We ran B3LYP on orthorhombic perovskite calcium zirconate and found that its calculated E_gap is 5.9 eV.
When rhombohedral SnP2S6 in R3 is calculated with revPBE (remark: it relaxed far from the starting structure), the calculated E_gap is 1.3 eV. When it is measured, the band gap is 2.3 eV (layered rhombohedral R3, single crystal, UV-Vis-NIR transmission).
When orthorhombic KV2O4(IO3)3 in Ima2 (on the r2SCAN structure) is calculated with CAM-B3LYP, the calculated E_gap is 5.8 eV.
We ran HSEsol on rhombohedral FLiBe (Li2BeF4) in R-3 and found that its calculated E_gap is 10.1 eV.
We ran HSE06 on stannite-type copper cobalt tin sulfide (on the r2SCAN structure) and found that its calculated E_gap is 1.5 eV.
When hexagonal BaTiSi3O9 in P-6c2 is calculated with HSEsol, the calculated E_gap is 5.2 eV.
We ran HSEsol on orthorhombic praseodymium scandate (remark: 4f levels left out) and found that its calculated E_gap is 6.1 eV. Experiment gives it a band gap of 4.74 eV.
We ran B3LYP on orthorhombic yttrium fluoride and found that its calculated E_gap is 10.1 eV.
We ran PBE on monoclinic tellurium tetrachloride (TeCl4) in C2/c (remark: it relaxed far from the starting structure) and found that its calculated E_gap is 3.2 eV.
We ran r²SCAN0 on tetragonal Tl4PbTe3 in I4/mcm (on the r2SCAN+rVV10 structure) and found that its calculated E_gap is 1.2 eV. In the lab, Tl4PbTe3 (I4/mcm) shows a band gap of 0.19 eV (tetragonal, single crystal, ellipsometry / UV-vis diffuse reflectance).
When orthorhombic Sr2Si5N8 in Pmn21 (on the r2SCAN structure) is calculated with PBE0, the calculated E_gap is 5.2 eV. Experimentally, it has an optical gap of 4.4 eV (approximate, reflection spectrum).
We ran TASK on orthorhombic CsSc(SeO3)2 in Pnma (on the r2SCAN structure) and found that its calculated E_gap is 5.4 eV. In the lab, CsSc(SeO3)2 (Pnma) shows an optical gap of 5.2 eV (298 K, UV-vis diffuse reflectance).
We ran CAM-B3LYP on orthorhombic K2PdSe10 in Pbam (on the r2SCAN+rVV10 structure) and found that its calculated E_gap is 4.3 eV.
We ran optB88-vdW on monoclinic Na2In2SiS6 in Cc and found that its calculated E_gap is 2.1 eV. In experiments on it, the band gap is 3.27 eV (monoclinic).
We ran DD-RSH-CAM with spin-orbit coupling on monoclinic rubidium tetrachloroaurate (RbAuCl4) in C2/c (on the r2SCAN+rVV10 structure) and found that its calculated E_gap is 4.8 eV. As measured, it has an optical gap of 2.37 eV (layered ABX4 type, monoclinic, powder absorption spectroscopy).
We ran an optimally tuned hybrid with spin-orbit coupling on orthorhombic potassium trihydrogen selenite (KH3Se2O6) in Pbcn (on the r2SCAN+rVV10 structure) and found that its calculated E_gap is 7.6 eV. In the lab, it shows an optical gap of 4.88 eV (single crystal, 293 K, optical absorption edge).
We ran G0W0@r²SCAN, plus r²SCAN's shift by spin-orbit coupling on rhombohedral K3B6O10Br in R3m (on the r2SCAN structure) and found that its calculated E_gap is 8.5 eV.
When tetragonal thallium monoselenide is calculated with optB88-vdW, the calculated E_gap is 0.0 eV. Measurements on it find a band gap of 0.74 eV (298 K).
When tetragonal lanthanum oxytelluride (La2O2Te) in I4/mmm is calculated with HSEsol, the calculated E_gap is 2.8 eV.
We ran revPBE+D3 on zinc-blende aluminum antimonide and found that its calculated E_gap is 1.2 eV. Experimentally, AlSb (F-43m) has a band gap of 1.58 eV (sphalerite, 300 K, indirect).
We ran HSE06+D3 on wurtz-stannite AgCd2GaS4 and found that its calculated E_gap is 2.3 eV. In the lab, it shows an optical gap of 2.15 eV (orthorhombic, 300 K).
We ran r²SCAN0 on 1:2 ordered perovskite barium magnesium tantalate (on the r2SCAN structure) and found that its calculated E_gap is 6.0 eV.
When YAG garnet is calculated with r²SCAN+rVV10, the calculated E_gap is 5.1 eV. Experiment gives Y3Al5O12 (Ia-3d) an optical gap of 6.4 eV (garnet, single crystal).
When cubic strontium germanate (SrGeO3) in Pm-3m is calculated with HSE06, the calculated E_gap is 2.1 eV. When it is measured, the band gap is 2.8 eV (cubic perovskite).
When tetragonal Nd4InSbS9 in P43212 (on the r2SCAN structure) is calculated with HSE06 (remark: 4f levels left out), the calculated E_gap is 3.1 eV. In the lab, Nd4InSbS9 (tetragonal) shows a band gap of 2.12 eV.
We ran CAM-B3LYP on IrSe2 in Pnma (on the r2SCAN structure) and found that its calculated E_gap is 3.1 eV. When it is measured, the optical gap is 1.0 eV (298 K, approximate).
We ran r²SCAN+U, with Ce³⁺ and U = 5 eV on monoclinic Tl2CeP2S7 in P21/c (on the r2SCAN+rVV10 structure) and found that its calculated E_gap is 2.5 eV.
We ran vdW-DF2 on B3 beryllium telluride and found that its calculated E_gap is 2.4 eV. Experimentally, it has a band gap of 2.8 eV (zinc blende, 300 K, indirect, optical reflection).
When orthorhombic KAg11V4O16 in Pbca (on the r2SCAN structure) is calculated with PBEsol-1/2, the calculated E_gap is 2.1 eV.
We ran HISS on monoclinic K3Ta2AsSe11 in Cc (on the r2SCAN+rVV10 structure) and found that its calculated E_gap is 2.3 eV.
When orthorhombic perovskite lanthanum scandate is calculated with BEEF-vdW, the calculated E_gap is 3.9 eV. Experimentally, LaScO3 (Pnma) has a band gap of 6.0 eV (onset of optical conductivity).
When orthorhombic zirconium triiodide (ZrI3) in Pmmn is calculated with LAK, the calculated E_gap is 0.6 eV.